DFT results

compound; symmetry; theory; result; experiment
trigonal S1 Y2; P-3m1; r²SCAN+rVV10; "Y 4d partial density of states at the Fermi level per eV per Y atom 0.65; S 3p partial density of states at the Fermi level per eV per S atom 0.057"; -
K2LiGeBr5; Cmc21; r²SCAN+rVV10; "EFG Vzz (Li) 0.115 ×10²¹ V/m²; η of the EFG at Li 0.30; unsigned quadrupole coupling constant (QCC) of Li 0.111 MHz; highest nuclear quadrupole resonance frequency of lithium 0.056 MHz; EFG Vzz (Ge) -4.55 ×10²¹ V/m²; η of the EFG at Ge 0.26"; -
PbTi2O6; C2/m; r²SCAN with spin–orbit coupling; "energy separation of the spin-split valence bands 0.00 meV; valence-band spin-splitting strength αv 0.00 eV Å; conduction-band spin splitting 0.00 meV; spin-splitting coefficient α for conduction electrons 0.00 eV Å"; -
Ag5PdF8; I-4; DFT (r2SCAN); "⟨q_Bader⟩(Ag) 0.87 e; ⟨q_Bader⟩(Pd) 1.17 e; ⟨q_Bader⟩(F) -0.69 e"; -
CsYMgCl6; P312; r²SCAN+rVV10 shifted to the HSE06 gap; "direct absorption edge (α = 1 μm⁻¹) 6.74 eV; calculated absorption threshold measured from the band-gap energy 0.05 eV; direct absorption edge (α = 10 μm⁻¹) 6.82 eV; α_dir(589 nm) 0.00 per μm; maximum theoretical PV efficiency for a 0.5-micrometer-thick absorber (direct absorption only) 0.0 %"; -
tetragonal Ca1 Ge2 Zn2; P4/nmm; DFT (r2SCAN); "Ca 3d partial density of states at the Fermi level per eV per Ca atom 0.13; Zn 3d partial density of states at the Fermi level per eV per Zn atom 0.012; Ge 4s partial density of states at the Fermi level per eV per Ge atom 0.040; Ge 4p partial density of states at the Fermi level per eV per Ge atom 0.33"; -
rhombohedral Ag9 Ca1 Sr2; R-3m; DFT (r2SCAN); "EFG Vzz (Sr) -0.45 ×10²¹ V/m²; η of the EFG at Sr 0.00; unsigned quadrupole coupling constant (QCC) of Sr 3.33 MHz; highest nuclear quadrupole resonance frequency of strontium 0.554 MHz; EFG Vzz (Ca) 2.25 ×10²¹ V/m²; η of the EFG at Ca 0.00"; -
α-Cs₃Sb₂Cl₉; P-3m1; r²SCAN+rVV10; volume per atom 32.1 Å³/atom; Cs3Sb2Cl9 (P321): volume 33.68 Å³/atom (diffraction)
monoclinic Ge1 K1 Se3 Y1; P2₁/m; r²SCAN+rVV10 shifted to the HSE06 gap; "n at 589 nm along the indicatrix axis 22° from the crystallographic c axis 2.57; refractive index at 589 nm in a direction 40° from the a axis 2.69; nb(589 nm) 4.15"; -
CuNi4InSe8; F-43m; DFT (r2SCAN); "stiffness coefficient c11 102 GPa; stiffness coefficient c12 70.1 GPa; stiffness coefficient c44 38.2 GPa"; -
orthorhombic Cu4 Sr3 Zn4; Immm; DFT (r2SCAN); density of states at the Fermi level 0.52 per eV per atom; -
monoclinic Cr1 Cs1 O7 V2; P2/c; hybrid DFT (HSE06); calculated Eg^dir 3.29 eV; -